DFT (PBEsol) run on SrRh2Si2 [I4/mmm, #139] finished: density of states within about 0.4 eV of the Fermi level = 0.354 states/eV per atom, shear modulus (Hill average) = 77.59 GPa, Young's modulus (Hill average) = 188.2 GPa, elastic constant C11 = 236.2 GPa, elastic constant C12 = 101.5 GPa, elastic constant C13 = 60.37 GPa
mTASK run on Mn5Pt [Cmmm] finished: magnetic moment = 0.00 μB/atom
DFT (r2SCAN) run on Pb3MgSe4 [R-3m, #166], -0.75% uniaxial strain along [1-100] finished: volume = 27.1 Å³/atom
DFT-LDA run on Cs2K2Mg4Sb3As [I4mm, #107] finished: formation energy = -0.64 eV/atom
r2SCAN0 run on CH3Cl3Sn [Pnma, #62], at 1 GPa finished: computed smallest direct gap = 6.249 eV
DFT (r2SCAN) run on PbAg2IrF8 [P2/m, #10] finished: formation energy = -1.73 eV/atom
SevenNet-0 (machine-learned potential) run on Co8RhIr [P3m1, #156] finished: elastic constant C44 = 60.30 GPa, Poisson's ratio (Hill average) = 0.360, longitudinal speed of sound in a polycrystal = 5.516 km/s, transverse speed of sound in a polycrystal = 2.581 km/s, elastic Debye temperature = 380.9 K
DFT (r2SCAN) run on Sr3CaNi4O8 [Pm] finished: formation energy = -2.05 eV/atom
DFT (r2SCAN) run on CoCuSn3 [P63mc, #186] finished: volume = 19.3 Å³/atom
DFT (PBEsol) run on Ti3Ni4 [R-3, #148], at 9 GPa finished: volume = 12.1 Å³/atom [observed: Ti3Ni4 (R-3) at ambient pressure: volume = 13.23 Å³/atom (diffraction)]
DFT (r2SCAN) run on BaMgAu2Zn [F222, #22], I-4m2 order finished: volume = 23.8 Å³/atom
OFR2 run on Y4RhTe3 [Cmmm, #65] (remark: doubtful: it includes the strain energy of another functional's geometry) finished: formation energy = -1.28 eV/atom
BEEF-vdW run on Ca2CoNi3P4 [P-4m2, #115] finished: density of states within about 0.2 eV of the Fermi level = 0.591 states/eV per atom, spin polarisation near the Fermi level = -17.59 %, largest spin moment on one atom = 0.879 μB
AM05 run on Pt3FeNi4 [Pmm2, #25] (remark: doubtful: it includes the strain energy of another functional's geometry) finished: formation energy = -0.07 eV/atom
DFT (r2SCAN) run on Y2SSe2 [C2/m] finished: volume = 27.8 Å³/atom
vdW-DF-cx run on TiNb15 [Pm-3m] finished: density of states within about 0.4 eV of the Fermi level = 1.479 states/eV per atom